First-principles data

IrTi₄Al₅ (P4/mmm)
functional: GGA-PBEsol
B0: 133 GPa

PbGd₂NiO₅ (Immm)
functional: PET-OMat-S (machine-learned potential)
B0: 127 GPa

NiPS3 (C2/m)
functional: r²SCAN+rVV10
density ρ: 3.343 g/cc
average nearest-neighbour interatomic distance: 2.112 angstrom
lattice parameter a: 5.799 angstrom
lattice constant b: 10.05 angstrom
length of lattice vector c: 6.625 angstrom
conventional unit-cell parameter β: 107.0 deg
measured: a = 5.81 Å (on the paper's own axes)

MgCuZn₄O₆ (P3)
functional: SevenNet-l3i5 (machine-learned potential)
B0: 118 GPa

C₄H₆N₆O₃ (C2/c), -2.4% equibiaxial strain in (001)
functional: HISS
theoretical lowest direct bandgap: 3.714 eV

KIrO₂ (P3̄m1)
functional: SevenNet-0 (machine-learned potential)
E_f: -0.85 eV per atom

CsKNaSb (P3̄m1)
functional: GGA-PBEsol
C13: 7.18 GPa
C33: 18.49 GPa
C44: 8.28 GPa
νH: 0.229

ZnAl₄Sb₄Te (R3m)
functional: GGA-PBEsol
remark: doubtful
conduction-band effective mass: 0.14 m0

Pd₂Ni₃In₂ (C2/m), shear strain of +4.5% between the [100] and [010] directions
functional: r²SCAN+SOC
electronic density of states near the Fermi level (within about 0.2 eV): 0.675 states/eV per atom

Ga4Al2N3AsP2 (R3), +1.6% biaxial strain in the (0001) plane
functional: r²SCAN
volume per atom: 16.0 Å³/atom

Sr₃Sb₂O₈ (R3̄m)
functional: HSE06
E_f: -2.17 eV per atom

CsCrSe2 (R-3m)
functional: r²SCAN
conduction-band effective mass: 0.43 m0

Sb₂Se₂Te (R3̄m), +1% uniaxial deformation along [112̄0]
functional: HSE06+D3
mean lateral strain ε_lat: -0.348 %

Sc4IrAg2Zn (R-3m)
functional: GGA-PBEsol
electronic density of states near the Fermi level (within about 0.2 eV): 0.707 states/eV per atom

Sr₂YBiO₂Te₃ (Cm), +1.2% equibiaxial strain in (001)
functional: r²SCAN
theoretical lowest direct bandgap: 2.292 eV

CrAl (Fd3̄m), -1.5% equibiaxial strain in (110)
functional: GGA-PBEsol
maximum atom-resolved spin moment: 1.190 μB
magneto-crystalline anisotropy energy per atom (positive values indicate an easy axis): 0.001 meV atom⁻¹
magnetocrystalline anisotropy constant K (K > 0 for an easy axis): 0.015 MJ/m³
orbital moment of the most magnetic element: -0.003 μB
elastic strain energy: 5.352 meV atom⁻¹

SnPt₃Se₈ (C2/m), shear strain of +2.25% between the [010] and [100] directions
functional: rev-vdW-DF2
remark: doubtful: it relaxed to a cell whose proportions differ from the given one's by over 8%
electronic density of states near the Fermi level (within about 0.4 eV): 0.236 states/eV per atom
elastic strain energy: 0.835 meV atom⁻¹
shearing stress (τ): 0.535 GPa

Aurivillius-phase barium bismuth tantalate (I4/mmm)
functional: LDA
remark: doubtful: it includes the strain energy of another functional's geometry
E_f: -2.78 eV per atom

BaDyO₆I (P312)
functional: r²SCAN
remark: doubtful: the cell isn't fully relaxed
maximum atom-resolved spin moment: 4.855 μB

UCu₂Ge₂ (P4/nmm)
functional: PBEsol+SOC
net spin moment: 0.38 μB/atom
measured: UCu2Ge2 (I4/mmm): saturation moment per atom = 0.176 μB

R-phase NiTi (P3̄), -1% uniaxial deformation along [0001]
functional: r²SCAN
mean lateral strain ε_lat: 0.402 %

Sn₃SSe₂Te₃ (P3m1)
functional: r²SCAN+rVV10
electronic density of states near the Fermi level (within about 0.2 eV): 0.197 states/eV per atom

HgSnBi2 (Pmmn)
functional: GGA-PBEsol
volume per atom: 28.6 Å³/atom

CsNaOsO₄ (I4̄), -1% uniaxial deformation along [001]
functional: HSE06
theoretical bandgap: 2.40 eV